Simulation summary

We ran PBEsol on L10 NiPt and found that its mean density of states in a window of roughly ±0.2 eV centred on EF is 1.521 states/eV per atom, its average band velocity magnitude at EF is 3.192 10⁵ m/s, its degree of spin polarisation around EF is -59.15 % and its maximum site-projected spin moment is 0.799 μB. In experiments on Ni0.5Pt0.5 (alloy, Fm-3m), the ordered moment is 0.28 μB (for Ni, magnetic diffuse neutron scattering).

We ran PBE on delta-WN [P-6m2] (using the WC cell parameters) and found that its mean density of states in a window of roughly ±0.2 eV centred on EF is 0.519 states/eV per atom, its average band velocity magnitude at EF is 6.855 10⁵ m/s, its directionally averaged bare plasma frequency is 7.889 eV, its intraband plasma energy for polarisation parallel to the basal plane is 7.560 eV, its Drude ħω_p (c-axis component) is 8.510 eV and its product of resistivity and electron mean free path, averaged over directions is 5.637 10⁻¹⁶ Ω m².

When NbTiSe3Te [P3m1] (-1.5% biaxial strain in the (0001) plane) is calculated with LDA, the mean density of states in a window of roughly ±0.2 eV centred on EF is 0.806 states/eV per atom.

We ran r2SCAN on InBSCl4 [F-43m] and found that its mean density of states in a window of roughly ±0.2 eV centred on EF is 1.559 states/eV per atom.

We ran optB88-vdW on CoAg2NiAl4 [I4mm] and found that its mean density of states in a window of roughly ±0.2 eV centred on EF is 0.320 states/eV per atom.

We ran PBE on NbCu [P-6m2] and found that its mean density of states in a window of roughly ±0.2 eV centred on EF is 0.844 states/eV per atom and its average band velocity magnitude at EF is 4.812 10⁵ m/s.

When cubic perovskite CaNbO3 [Pm-3m] (using the SrNbO3 cell parameters) is calculated with PBE, the mean density of states in a window of roughly ±0.2 eV centred on EF is 0.258 states/eV per atom.

We ran PBEsol on Ni4GeSi3 [R3] and found that its mean density of states in a window of roughly ±0.2 eV centred on EF is 0.359 states/eV per atom.

We ran LDA on Pb [Fd-3m] (P = 1.5 GPa) and found that its mean density of states in a window of roughly ±0.2 eV centred on EF is 0.229 states/eV per atom and its average band velocity magnitude at EF is 9.328 10⁵ m/s.

When InBiGe2P4 [I-4] is calculated with PBE, the mean density of states in a window of roughly ±0.2 eV centred on EF is 0.404 states/eV per atom.

When PbBi5 [P-62m] is calculated with PBE (remark: doubtful), the mean density of states in a window of roughly ±0.2 eV centred on EF is 0.560 states/eV per atom.

When Ru5Ir [R32] (-1% strain applied along the [11-20] axis) is calculated with vdW-DF-C09, the mean density of states in a window of roughly ±0.2 eV centred on EF is 0.829 states/eV per atom, the strain energy Es is 2.158 meV atom⁻¹ and the σ_uniaxial (tensile > 0) is -5.402 GPa.

When rocksalt LaP [Fm-3m] (biaxially strained by -1.5% in the (001) plane) is calculated with r2SCAN (remark: doubtful), the mean density of states in a window of roughly ±0.2 eV centred on EF is 0.076 states/eV per atom.

We ran PBE on Ag5CuSn2 [Pmm2] (-1.5% biaxial strain in the (001) plane) and found that its mean density of states in a window of roughly ±0.2 eV centred on EF is 0.279 states/eV per atom.

When AgCuNiSn [Pmm2] (+1.5% strain applied along the [001] axis) is calculated with vdW-DF-C09, the mean density of states in a window of roughly ±0.2 eV centred on EF is 0.442 states/eV per atom.

When CuGaO2 [R3m] is calculated with LDA, the mean density of states in a window of roughly ±0.2 eV centred on EF is 0.348 states/eV per atom and the average band velocity magnitude at EF is 1.835 10⁵ m/s.